DFT results

At the MACE-MPA-0 (machine-learned potential) level, BaSrIn2As2 (Pm) shows a lowest zone-centre optic mode frequency (negative when imaginary) of 53.78 1/cm.
According to DFT-PBE, SrSi2 (P4332) has a longitudinal wave velocity of the polycrystalline aggregate of 5.476 km/s, an aggregate shear-wave velocity V_S of 3.039 km/s and a θ_D from elastic constants of 352.4 K. Experimentally, it has a Debye temperature of 380 K (polycrystal, from elastic constants, quoted from Hashimoto et al.).
At the DFT-PBE level, Au2O3 (Fdd2) shows a unit-cell edge length a of 10.59 Å, a lattice parameter b of 12.97 Å, a c-axis length of 4.047 Å, a theoretical density of 10.55 g/cm3 and an average nearest-neighbor distance ⟨d_NN⟩ of 2.000 Å. Experiment gives it a = 10.52, b = 12.827, c = 3.838 Å (diffraction, on the paper's own axes) and a density of 11.33 g/cm³.
According to DFT (LDA), a 2D sheet of ZnPbCl6 has a m_e* of 1.30 m₀.
According to DFT-r2SCAN, Li5PS4Cl2 (Amm2) (uniaxial [010] strain of -0.75%) has a unit-cell edge length a of 7.175 Å, a lattice parameter b of 10.29 Å, a c-axis length of 5.961 Å, a theoretical density of 1.999 g/cm3, an average nearest-neighbor distance ⟨d_NN⟩ of 2.219 Å and a minimum first-shell distance around Li of 2.299 Å.
At the DFT (LDA) level, HfZr (P-6m2) (-3% (0001) biaxial strain) shows a near-Fermi-level density of states (DOS, window half-width ≈ 0.2 eV) of 1.067 states/eV per atom and an average Fermi velocity of 3.097 10⁵ m/s.
According to RPBE, NaCl-type RbCl has a mean high-frequency relative permittivity of 2.143, a directionally averaged long-wavelength refractive index of 1.464 and a Δn (n_e − n_o) of 0.000. In the lab, RbCl (Fm-3m) shows an electronic permittivity of 2.19 and a refractive index of 1.493 (β, at 589 nm).
According to DFT-PBE, GaAl5Sb6 (P3m1) has a mean atomic volume of 30.2 A^3/atom.
According to DFT (LDA), WMo3 (P2/m) has a mean atomic volume of 15.2 A^3/atom.
According to rSCAN, L10 FeNi (P4/mmm) (+2% (001) biaxial strain) has a magnetic moment per atom of 1.78 μB per atom. In experiments on unstrained Fe0.5Ni0.5 (alloy, Fm-3m), the saturation moment per atom is 1.69 μB (experimental value quoted from Swartzendruber et al.).
At the MACE-MPA-0 (machine-learned potential) level, ZrCo2H4 (I41/a) shows a G_Hill of 65.34 GPa, a Young's modulus (Voigt–Reuss–Hill average) of 173.4 GPa, an elastic tensor component C11 of 254.0 GPa, an elastic tensor component C12 of 129.4 GPa, an elastic tensor component C13 of 118.6 GPa and an elastic tensor component C33 of 263.8 GPa.
According to DFT-PBE, Fe3Pt6Ni2Ag (C2/m) (+2.4% (010) biaxial strain) has a mean atomic volume of 14.8 A^3/atom.
According to DFT-r2SCAN, CoNiSSe (P-6m2) (remark: doubtful: it includes the strain energy of another functional's geometry) has a ΔH_f of -0.24 eV atom⁻¹.
According to PBE0@PBE, ilmenite CdSnO3 has a calculated E_g of 3.41 eV. Experiment gives it a band gap of 3.07 eV (ilmenite).
At the PBEsol+D3 level, MgZn3O4 (P3m1) (-0.8% (0001) biaxial strain) shows a m_e* of 0.21 m₀.
According to PET-OMat-S (machine-learned potential), MgZnF4 (I41/a) has a mean atomic volume of 11.6 A^3/atom.
According to WC, AgZn (P4/mmm) (Cmmm starting structure) has a calculated E_g of 0.00 eV. As measured, AgZn (phase not stated) has a band gap of 0 eV (metallic, no gap).
According to DFT-PBE, GeCSi6 (R3) (-1% (0001) biaxial strain) has a mean atomic volume of 15.9 A^3/atom.
According to DFT (LDA), PdAu4Cu3Sn4 (C2/m) has a lowest zone-centre optic mode frequency (negative when imaginary) of 17.92 1/cm.
At the EAM (force field) level, TiAl (P-6m2) (-1.6% (11-20) biaxial strain) (remark: without LO-TO splitting) shows a top zone-centre optical mode of 294 1/cm.
According to HSE06@PBE, a 2D sheet of Hf2S3Se (+0.75% in-plane uniaxial strain perpendicular to the shortest lattice vector) has a calculated E_g of 1.82 eV.
At the PBE+D3(BJ) level, Se (P3121) shows a m_e* of 0.10 m₀.
According to DFT-PBEsol, Li2MgIn (Fm-3m) (remark: without LO-TO splitting) has a top zone-centre optical mode of 348 1/cm.
According to DFT-PBEsol, Ge3N4 (I-43d) has a calculated E_g of 1.45 eV.
At the DFT-r2SCAN level, SnSi2Ge3 (P3m1) (+0.5% (0001) biaxial strain) shows a perpendicular strain ε_⊥ along the (0001) normal of -0.186 %.
At the DFT-r2SCAN level, TlAsS2 (R-3m) shows a mean atomic volume of 22.9 A^3/atom. In experiments on TlAsS2 (P21/c), the volume is 25.73 Å³/atom (diffraction).
According to DFT-PBE, Sn3Ge (P3m1) has a mean atomic volume of 33.1 A^3/atom.
According to revPBE+D3(BJ), chalcopyrite LiInTe2 (I-42d) (+3% (001) biaxial strain) has a calculated smallest direct gap of 1.418 eV. In experiments on unstrained LiInTe2 (chalcopyrite, I-42d), the band gap is 1.46 eV.
At the DFT-PBEsol level, Fe3PtNi4 (P4/mmm) shows a ΔH_f of -0.09 eV atom⁻¹.
According to PET-OMAD-S (machine-learned potential), Y6InGaN8 (C2/m) has a mean atomic volume of 13.4 A^3/atom.
According to r²SCAN+rVV10, Na2Cu4S3 (C2/m) (-1.2% (010) biaxial strain) has a calculated E_g of 0.19 eV.
At the DFT-PBE level, Ti3Co2NiSi3 (Amm2) (+1.5% (001) biaxial strain) shows a near-Fermi-level density of states (DOS, window half-width ≈ 0.2 eV) of 0.768 states/eV per atom, an energy relative to the unstrained structure of 5.952 meV per atom and an average in-plane stress (tensile positive) of 4.881 GPa.